Calculated properties

Within r2SCAN+rVV10, Zr3VS2Se6 (P3m1) is found to have a density of states within about 0.4 eV of the Fermi level of 0.266 states/eV per atom, a spin polarisation near the Fermi level of 62.53 % and a largest spin moment on one atom of 1.497 μB.

Within DFT (r2SCAN), Pd3Te2 (Cmcm) is found to have a volume of 19.8 Å³ per atom.

Within DFT (r2SCAN), Ba2GeSe4 (P21/m) (+3% biaxial strain in the (100) plane) is found to have a hole mass (harmonic mean over directions) of 0.601 m_e, an energy relative to the unstrained cell of 6.958 meV/atom and a mean in-plane stress, positive in tension of 1.208 GPa.

Within DFT (r2SCAN), L12 Fe3Pt (Pm-3m) (+3% uniaxial strain along [110]) is found to have a mean Fermi velocity of 4.271 10⁵ m/s, a spin polarisation near the Fermi level of -62.09 %, a largest spin moment on one atom of 3.073 μB and a uniaxial stress, positive in tension of -3.618 GPa. As measured, unstrained Fe3Pt (Pm-3m) has an ordered moment of 2.7 μB (for Fe).

V2Pt3 (Immm) (+3% biaxial strain in the (100) plane) was studied in LAK, where its density of states within about 0.2 eV of the Fermi level equals 0.775 states/eV per atom.

MgTi2B6 (P6/mmm) was studied in DFT (r2SCAN), where its bulk modulus equals 222 GPa.

TiPt2Al (P4/mmm) was studied in EAM (force field) (remark: doubtful: it relaxed to a cell whose proportions differ from the given one's by over 8%), where its volume equals 15.6 Å³ per atom.

Within DFT (PBEsol), Mn2PtPdNi2 (P4/mmm) is found to have a volume of 12.9 Å³ per atom.

Pb4SSe2Te (R-3m) (R3m-type order, 40% pairs of dissimilar atoms) was studied in hybrid DFT (HSE06), where its computed band gap equals 0.87 eV.

Within SOGGA, Sn2Pb11Si (R3m) is found to have a density of states within about 0.4 eV of the Fermi level of 0.288 states/eV per atom.

Within hybrid DFT (HSE06), ScOI (P2/c) (constrained to the FeOI lattice) is found to have a computed band gap of 2.87 eV.

Fe5Co5PtNi (Imm2) (+0.5% (001) biaxial strain) was studied in MACE-MPA-0 (machine-learned potential), where its volume equals 12.0 Å³ per atom.

NbTa2Fe3 (P4/mmm) was studied in DFT (r2SCAN), where its net moment equals 0.51 μB per atom.

Within hybrid DFT (HSE06), scheelite ZrGeO4 is found to have a volume of 10.4 Å³ per atom. As measured, it has a volume of 10.41 Å³/atom (diffraction).

Within DFT (r2SCAN), NaMoGa2F6 (Fm-3m) (remark: doubtful) is found to have a hole mass (harmonic mean over directions) of 7.037 m_e.

CoNi8CuSn2 (P3m1) was studied in MACE-MPA-0 (machine-learned potential) (remark: without LO-TO splitting), where its top optical phonon equals 235 cm⁻¹.